{"formula": "B2 CoGa", "case": "+3% biaxial strain in the (111) plane", "xc": "HSE06", "volume per atom [A^3/atom]": 11.9, "experiment": "unstrained CoGa (Pm-3m): volume = 11.98 Å³/atom (diffraction)"}
{"formula": "RuPd2NiGe2", "sg": "P-4m2", "xc": "vdW-DF-cx", "volume per atom [A^3/atom]": 14.4}
{"formula": "NbAl", "sg": "P6_3/mmc", "xc": "PBEsol", "volume per atom [A^3/atom]": 16.9}
{"formula": "SrCu2O3", "sg": "Pmmn", "case": "-1.5% uniaxial strain along [001]", "xc": "HSE12s", "volume per atom [A^3/atom]": 13.0}
{"formula": "Zn5S2Se3", "sg": "Imm2", "case": "-2.4% uniaxial strain along [010]", "xc": "PBEsol", "volume per atom [A^3/atom]": 20.8}
{"formula": "AgMn2InTe4", "sg": "I-42m", "case": "+1.5% biaxial strain in the (001) plane", "xc": "HSE06", "volume per atom [A^3/atom]": 33.6}
{"formula": "Sc2ZnO4", "sg": "R3m", "case": "at 4 GPa", "xc": "SOGGA11", "volume per atom [A^3/atom]": 12.3}
{"formula": "YNiIn", "sg": "P-62m", "xc": "r2SCAN+rVV10+SOC", "volume per atom [A^3/atom]": 19.7}
{"formula": "Ca2MgNAs", "sg": "P4/mmm", "xc": "PET-OMAD-S (machine-learned potential)", "volume per atom [A^3/atom]": 18.8}
{"formula": "Cs4ZnP2", "sg": "R-3m", "case": "-0.8% biaxial strain in the (0001) plane", "xc": "SevenNet-l3i5+D3(BJ) (machine-learned potential)", "volume per atom [A^3/atom]": 43.2}
{"formula": "Na2SrS2", "sg": "P-3m1", "xc": "LDA", "volume per atom [A^3/atom]": 23.1}
{"formula": "Ir (iridium)", "sg": "Cmcm", "xc": "HSE06", "volume per atom [A^3/atom]": 14.0, "experiment": "Ir (Fm-3m): volume = 14.15 Å³/atom (diffraction)"}
{"formula": "TiZrTaSe6", "sg": "P3m1", "case": "-0.75% biaxial strain in the (0001) plane", "xc": "r2SCAN+rVV10", "volume per atom [A^3/atom]": 22.9}
{"formula": "TiVN", "sg": "P4/nmm", "xc": "SOGGA", "volume per atom [A^3/atom]": 10.7}
{"formula": "C40 chromium disilicide", "xc": "LDA", "volume per atom [A^3/atom]": 11.4, "experiment": "volume = 12.02 Å³/atom (diffraction)"}
{"formula": "Sr2Ru4SiGe3", "sg": "Amm2", "xc": "PET-OMat-S (machine-learned potential)", "volume per atom [A^3/atom]": 19.5}
{"formula": "In2Y6Ga3Si", "sg": "I4mm", "xc": "r2SCAN", "volume per atom [A^3/atom]": 23.7}
{"formula": "AgCuZnGeTe4", "sg": "I-4", "case": "+1.5% biaxial strain in the (001) plane", "xc": "HSE06", "volume per atom [A^3/atom]": 29.5}
{"formula": "Ni2CuZn5", "sg": "I4/mmm", "xc": "r2SCAN", "volume per atom [A^3/atom]": 12.3}
{"formula": "AgAlSe2 (silver aluminum selenide)", "sg": "P3m1", "xc": "HSE06", "volume per atom [A^3/atom]": 21.4, "experiment": "AgAlSe2 (I-42d): volume = 23.83 Å³/atom (diffraction)"}
{"formula": "Cs3AgF6", "sg": "P-1", "case": "at 4 GPa", "xc": "HSE12", "remark": "doubtful: the cells may be in different spin or electronic states, so their differences needn't come from the stated change", "volume per atom [A^3/atom]": 19.9}
{"formula": "calcite (calcium carbonate)", "case": "at 5 GPa", "xc": "SevenNet-0+D3(BJ) (machine-learned potential)", "volume per atom [A^3/atom]": 11.6, "experiment": "CaCO3 (R-3c) at ambient pressure: volume = 12.27 Å³/atom (diffraction)"}
{"formula": "Pb3MgSe2Te2", "sg": "R3m", "xc": "PET-MAD-S 1.6 (machine-learned potential)", "volume per atom [A^3/atom]": 30.0}
{"formula": "AlLa2Y", "sg": "P4/mmm", "xc": "optB88-vdW", "volume per atom [A^3/atom]": 30.3}